Simulation summary

Calculations on Ge3Pb2C3 in P3m1 with PET-OMat-S (machine-learned potential) (remark: without LO-TO splitting) yield a highest optical phonon frequency at Γ of 652 cm-1.
With GFN1-xTB (tight binding), we obtain for trigonal In$_{2}$AlP$_{2}$As in P3m1 (remark: without LO-TO splitting) a highest optical phonon frequency at Γ of 365 cm-1.
Calculations on half-Heusler ScPdSb in F-43m (+1.5% biaxial strain in the (110) plane) with DFT (PBE) (remark: without LO-TO splitting) yield a highest optical phonon frequency at Γ of 200 cm-1.
Experimentally, ZnTe (zinc blende, F-43m) has a highest zone-centre phonon of 177 cm⁻¹ (single crystal, 300 K, off-resonance Raman). Calculations on rock-salt zinc telluride in Fm$\bar{3}$m with PET-OMAD-S (machine-learned potential) (remark: without LO-TO splitting) yield a highest optical phonon frequency at Γ of 85 cm-1.
With MACE-MPA-0 (machine-learned potential), we obtain for trigonal intermetallic PdNiAu$_{2}$Sn$_{4}$ in P$\bar{3}$m1 (remark: without LO-TO splitting) a highest optical phonon frequency at Γ of 205 cm-1.
With MEAM (force field), we obtain for rhombohedral intermetallic MnCoNi$_{2}$ in R3m (remark: without LO-TO splitting) a highest optical phonon frequency at Γ of 311 cm-1.
Calculations on trigonal titanium(IV) sulfide in P$\bar{3}$m1 (+2.4% equibiaxial strain in (0001)) with DFT (LDA) (remark: without LO-TO splitting) yield a highest optical phonon frequency at Γ of 372 cm-1.
Calculations on LaCu2 in P6/mmm (at 3 GPa) with PET-OMat-S (machine-learned potential) (remark: without LO-TO splitting) yield a highest optical phonon frequency at Γ of 189 cm-1.
Calculations on tetragonal In$_{5}$PAs$_{4}$ in I$\bar{4}$ (+1% equibiaxial strain in (001)) with DFT (PBEsol) (remark: without LO-TO splitting) yield a highest optical phonon frequency at Γ of 300 cm-1.
In the lab, TaAs (I41md) shows a highest zone-centre phonon of 261 cm⁻¹ (at room temperature, by polarised Raman scattering, on a single crystal). With PET-OMat-S (machine-learned potential), we obtain for TaAs in I41md (+1.5% biaxial strain in the (110) plane) (remark: without LO-TO splitting) a highest optical phonon frequency at Γ of 252 cm-1.
Experiment gives unstrained CsGeCl3 (R3m) a highest zone-centre phonon of 237 cm⁻¹ (powder, unpolarised Raman). Calculations on rhombohedral caesium germanium chloride in R3m (+1.5% equibiaxial strain in (0001), other strain components zero) with DFT (PBE) (remark: without LO-TO splitting) yield a highest optical phonon frequency at Γ of 235 cm-1.
With PET-OMAD-S (machine-learned potential), we obtain for tetragonal B$_{2}$Te$_{5}$ in I4/m (remark: without LO-TO splitting) a highest optical phonon frequency at Γ of 629 cm-1.